At the vdW-DF2 level, potassium chromite (C2/m) shows a magnetization M of 0.00 μB per atom.
At the PBEsol level, delafossite copper(I) ferrite (R3̄m) (remark: doubtful: it relaxed to a cell whose proportions differ from the given one's by over 8%) shows a magnetization M of 0.25 μB per atom. In experiments on it, the saturation moment per atom is 1.25 μB (delafossite, rhombohedral, powder, in a saturating field, 8 K, pulsed-field magnetization).
At the PBEsol+SOC level, Co₆PtGe₄ (P3m1) shows a magnetization M of 0.32 μB per atom.
At the r2SCAN+rVV10 level, NbCoCu₄ (F4̄3m) (using the NbIrCu₄ cell parameters) shows a magnetization M of 0.11 μB per atom.
According to optB88-vdW, ZrMn₆GaSn₅ (P6̄m2) has a magnetization M of 1.03 μB per atom.
According to LDA, CoPt₇ (I4/mmm) has a magnetization M of 0.41 μB per atom.
At the LDA level, oxygen (P4₁2₁2) shows a magnetization M of 1.00 μB per atom.
At the r²SCAN level, Ni₂Mo₃O₈ (P6₃mc) (+2% (0001) biaxial strain, out-of-plane dimension fixed) (remark: doubtful: this method may have relaxed the cell to another structure than the given one) shows a magnetization M of 0.31 μB per atom.
According to PBEsol, Ti3Co3IrAl (C2221) has a magnetization M of 0.34 μB per atom.
At the WC level, MnNiSn₄ (P4/mmm) (remark: not the ground state) shows a magnetization M of 0.57 μB per atom.
At the PBEsol+U+SOC level, Tm₃PbB (Pm3̄m) shows a magnetization M of 1.09 μB per atom.
According to r²SCAN, Lu₂Ru₂O₇ (Fd3̄m) has a magnetization M of 0.36 μB per atom.